{"compound": "bixbyite indium(III) oxide", "space_group": "Ia-3, No. 206", "method": "DFT (r2SCAN)", "ΔEf [eV/atom]": -1.85, "observed": "formation enthalpy = -925.8 kJ/mol (298 K, Kubaschewski thermochemical tables)"}
{"compound": "Zn2Sb(BO3)3", "space_group": "P-3c1", "method": "r2SCAN+rVV10", "ΔEf [eV/atom]": -2.10}
{"compound": "tetragonal Al3 Ba2 Cs1 La4 O22 Ta2 Ti2", "space_group": "P4/mmm, No. 123", "method": "DFT (r2SCAN)", "ΔEf [eV/atom]": -3.44}
{"compound": "trigonal C2 Hf1 Sc1 Ti1", "space_group": "P-3m1, No. 164", "method": "DFT (r2SCAN)", "ΔEf [eV/atom]": -0.78}
{"compound": "Ba4Ir3O10", "space_group": "Cmce", "method": "DFT (r2SCAN)", "ΔEf [eV/atom]": -1.97}
{"compound": "monoclinic As1 Os1 Se1", "space_group": "P21/c, No. 14", "method": "r2SCAN+rVV10", "ΔEf [eV/atom]": -0.31}
{"compound": "orthorhombic Al1 Cr1 S4 Zn1", "space_group": "Imma, No. 74", "method": "DFT (r2SCAN)", "ΔEf [eV/atom]": -1.14}
{"compound": "trigonal Hf4 Hg3 N2 Tl1", "space_group": "P-3m1, No. 164", "method": "DFT (r2SCAN)", "ΔEf [eV/atom]": -0.81}
{"compound": "orthorhombic Ca3 Cu4 Si2", "space_group": "Cmmm, No. 65", "method": "DFT-PBEsol", "ΔEf [eV/atom]": -0.24}
{"compound": "orthorhombic Na1 Nb8 O14", "space_group": "Pbam, No. 55", "method": "DFT (r2SCAN)", "ΔEf [eV/atom]": -2.64}
{"compound": "orthorhombic In3 Na1 Se3", "space_group": "Pnnm, No. 58", "method": "r2SCAN+rVV10", "ΔEf [eV/atom]": -0.76}
{"compound": "orthorhombic La4 Mg1 Si4", "space_group": "Pnma, No. 62", "method": "DFT (r2SCAN)", "ΔEf [eV/atom]": -0.74}